Simulation summary

## double perovskite NbLuBa2O6
GGA-PBE results
calculated smallest direct gap: 3.050 eV

## rhombohedral AlInN2 (R-3m)
HSE06 hybrid DFT results
calculated smallest direct gap: 3.583 eV
experiment: Al0.5In0.5N (alloy, wurtzite, P63mc): optical gap = 2.56 eV (film, sputtered on sapphire, degenerate n-type 10^20-10^21 cm-3, Burstein-Moss shifted)

## orthorhombic indium tantalate (Cmc2_1)
GGA-PBE results
calculated smallest direct gap: 2.157 eV

## Na3Bi (Fm-3m)
B3LYP results
calculated smallest direct gap: 0.613 eV
experiment: Na3Bi (P63/mmc): band gap = 0.36 eV (film, 1 layer, 5 K, scanning tunnelling spectroscopy)

## TiO2-II (Pbcn)
vdW-DF-cx results
calculated smallest direct gap: 2.697 eV
experiment: TiO2 (anatase, I41/amd): smallest direct gap = 3.5 eV

## rhombohedral MgCdS2 (R3m)
HSE06@PBE results
calculated smallest direct gap: 2.764 eV

## trigonal ZrHf2S5Se (P3m1)
PBE+D3(BJ) results
calculated smallest direct gap: 1.013 eV

## trigonal Al2GaInP4 (P3m1)
r2SCAN+D3(BJ) results
calculated smallest direct gap: 1.573 eV

## tetragonal SnZnO2 (P4/nmm)
DFT-LDA results
calculated smallest direct gap: 1.474 eV

## orthorhombic Zn6S3SeTe2 (Pmm2)
GGA-PBEsol results
calculated smallest direct gap: 1.083 eV

## 2H-tin disulfide (P-3m1)
GW (G0W0@PBE) results
calculated smallest direct gap: 2.445 eV
experiment: smallest direct gap = 2.88 eV (optical measurement)

## hexagonal AgK5Se3 (P-62m), -0.75% (0001) biaxial strain
HSE06@PBE results
calculated smallest direct gap: 2.001 eV

## SnSiC2 (P3m1)
GW (G0W0@PBE) results
calculated smallest direct gap: 2.729 eV

## orthorhombic MoWTe4 (Pmmn), uniaxial [001] strain of +1.5%
GGA-PBE results
calculated smallest direct gap: 0.858 eV

## monoclinic Zn2GeSiN4 (P2_1), [001], [010] shear strain component = +6.75%
GGA-PBE results
calculated smallest direct gap: 2.692 eV

## monoclinic AlGa2InO6 (Cm), [001], [010] shear strain component = +1.5%
GGA-PBE results
calculated smallest direct gap: 2.209 eV

## cubic potassium fluoride (Fm-3m)
GW (G0W0@PBE) results
calculated smallest direct gap: 9.809 eV
experiment: band gap = 10.8 eV

## monoclinic TiSiC2 (Cm), +0.8% (001) biaxial strain
HSEsol results
calculated smallest direct gap: 1.649 eV

## orthorhombic disilicon dinitride oxide (Cmc2_1), at p = 15 GPa
GW (G0W0@PBE) results
calculated smallest direct gap: 8.151 eV

## BaTiO3 (Amm2), -1.2% biaxial strain in the (001) plane
GGA-PBEsol results
calculated smallest direct gap: 2.395 eV
experiment: unstrained BaTiO3 (P4mm): smallest direct gap = 3.05 eV (298 K, optical absorption)

## hexagonal AlScN2 (P-6m2), lattice parameters set to GaAlN2 values
GW (G0W0@PBEsol) results
calculated smallest direct gap: 3.628 eV

## monoclinic Sn3Ge2SiN8 (Pm), +2% (001) biaxial strain
DFT-LDA results
calculated smallest direct gap: 0.927 eV

## trigonal Zn2SSe (P3m1)
WC results
calculated smallest direct gap: 1.236 eV

## cubic lanthanum disilicate (Fd-3m), uniaxial [001] strain of -1.6%
HSE06 hybrid DFT results
calculated smallest direct gap: 5.504 eV